- ZrRhIn (space group P-62m): r2SCAN volume 18.8 Å³ per atom
- trigonal Ge3Se2 (space group P-3m1): r2SCAN+rVV10 volume 24.7 Å³ per atom
- orthorhombic BaHfInP3 (space group Cmcm): r2SCAN volume 24.7 Å³ per atom
- CuAl3Sb2Te2 (space group P-4m2): r2SCAN volume 28.4 Å³ per atom
- cubic ZnAl2S4 (space group Fd-3m): HSE06 volume 18.0 Å³ per atom; vs lab value: volume 17.88 Å³/atom (diffraction)
- Ca8Mg2NiPt (space group P422): r2SCAN volume 30.8 Å³ per atom
- CaNi2Cu2Al (space group Cmmm): r2SCAN volume 14.7 Å³ per atom
- tetragonal VReB2 (space group I4_1md): r2SCAN volume 9.4 Å³ per atom